DFT results

With DFT-r2SCAN, we obtain for YbVO4 in F-43m a density of 2.86 g/cm^3, a decomposition energy (negative if stable) of 245 meV per atom and a cohesion energy of 5.83 eV/atom. Calculations on RbAg(CN)3 in C222 with DFT-HSE06 yield a theoretical smallest valence-to-conduction band separation at the same k-point of 3.04 eV. When Rb2NaYF6 (Fm-3m) is measured, the volume is 17.59 Å³/atom (diffraction). Calculations on elpasolite Rb2NaYF6 in Fm-3m with DFT-HSE06 yield an atomic volume of 18 Å^3/atom. With DFT-r2SCAN, we obtain for KPd2Te3 in R-3m an atomic volume of 30 Å^3/atom. With HSEsol, we obtain for Ba5Ta4S15 in C2/c a theoretical VBM–CBM gap of 1.5 eV. With DFT-r2SCAN, we obtain for Na2CoTiO4 in P2/c a density of 4.28 g/cm^3, a decomposition energy (negative if stable) of 21 meV per atom and a cohesion energy of 5.14 eV/atom. Experiment gives Be3N2 (Ia-3) a band gap of 3.8 eV (film, ellipsometry). Calculations on Be3N2 in R-3c with DFT-PBE yield a theoretical VBM–CBM gap of 4.3 eV. Calculations on KN3 in P4/mmm with DFT-r2SCAN yield a theoretical smallest valence-to-conduction band separation at the same k-point of 4.07 eV. In experiments on Mn2O3 (ζ, perovskite, P-1), the band gap is 0.45 eV (direct). Calculations on Mn2O3 in C2/c with r²SCAN+U+rVV10 yield a theoretical smallest valence-to-conduction band separation at the same k-point of 1.61 eV. Calculations on TlPbI3 in Cmcm with DFT-r2SCAN yield a r2SCAN high-frequency relative permittivity of 6.15. With an optimally tuned hybrid (PBE-based), we obtain for SiBPO6 in C2 a theoretical energy difference ΔE_g between the smallest direct and fundamental band gaps using the optimally tuned (OT) hybrid of 0.16 eV, an optimally tuned α_SR of 38.9 % and a ⟨r²⟩ − ⟨r⟩² of the Wannier function used for tuning of 1.19 Å². Calculations on NbMo2Te5I in R3m (gap: HSE06, wavelength: 589, thickness: 500) with r²SCAN+rVV10 yield a theoretical Kane parameter E_p for the transition across the lowest direct bandgap of 0.01 eV. With r²SCAN+rVV10, we obtain for ReMn3H6 in R-3m an atomic volume of 8 Å^3/atom. Calculations on Li2CoAlO4 in R-3m with DFT-r2SCAN yield an atomic volume of 8 Å^3/atom. Calculations on NdIn2Bi in P4/mmm with r²SCAN+rVV10 yield a formation energy per atom of -0.6 eV/atom. Calculations on LaB3O6 in C2/c (no spin) with r²SCAN+rVV10 yield a formation energy per atom of -3.0 eV/atom. With DFT-r2SCAN, we obtain for ThCr2Si2-type LaCo2P2 an atomic volume of 16 Å^3/atom. With DFT-r2SCAN, we obtain for GdIr5B3 in Pm a total magnetic moment per atom of 0.0 μ_B/atom. Calculations on KCo2F6 in F-43m with DFT-HSE06 yield an atomic volume of 14 Å^3/atom. Calculations on CsAgCl2 in I4/mcm with DFT-HSE06 yield a theoretical smallest valence-to-conduction band separation at the same k-point of 3.84 eV. Calculations on RbLiMoO4 in Cc with DFT-HSE06 yield a theoretical smallest valence-to-conduction band separation at the same k-point of 6.16 eV. With DFT-HSE06, we obtain for LiHfPdTl in F-43m a theoretical VBM–CBM gap of 0.7 eV. Calculations on CaGeF6 in Pna21 with DFT-r2SCAN yield an atomic volume of 14 Å^3/atom. Calculations on TlAlSe2 in I-4m2 with HSEsol yield an atomic volume of 25 Å^3/atom. Measurements on LiBF4 (P3121) find a density of 1.967 g/cm³. With r²SCAN+rVV10, we obtain for LiBF4 in P-42m a density of 2.36 g/cm^3, a decomposition energy (negative if stable) of 55 meV per atom and a cohesion energy of 5.06 eV/atom. Calculations on Rb2BaCl4 in I-42d with DFT-PBE yield a total magnetic moment per atom of 0.0 μ_B/atom. With DFT-r2SCAN, we obtain for Cu2MgS2 in P-3m1 a r2SCAN high-frequency relative permittivity of 7.47. Calculations on SeS2 in C2 with r²SCAN+rVV10 yield a density of 3.12 g/cm^3, a decomposition energy (negative if stable) of 33 meV per atom and a cohesion energy of 2.92 eV/atom. With DFT-r2SCAN, we obtain for FeV2O6 in P42/mnm a density of 4.76 g/cm^3, a cohesion energy of 5.71 eV/atom and a DOS at the Fermi level of 0.413 per eV per atom. With r²SCAN+rVV10, we obtain for RbLiMn2P2 in P4/nmm a total magnetic moment per atom of 0.0 μ_B/atom. With the learned potential PET-MAD, at its own relaxed structure and not DFT's, we obtain for RbZrCl3 in R-3m an equilibrium volume predicted by a machine-learned interatomic potential of 27.33 Å^3/atom, a MLFF-predicted E_form after MLFF relaxation of -1.904 eV/atom and an energy relative to competing phases from a machine-learning potential at its own optimized geometries of 181 meV per atom. With HSEsol, we obtain for Ba2Ge5S12 in P1 a theoretical VBM–CBM gap of 2.7 eV.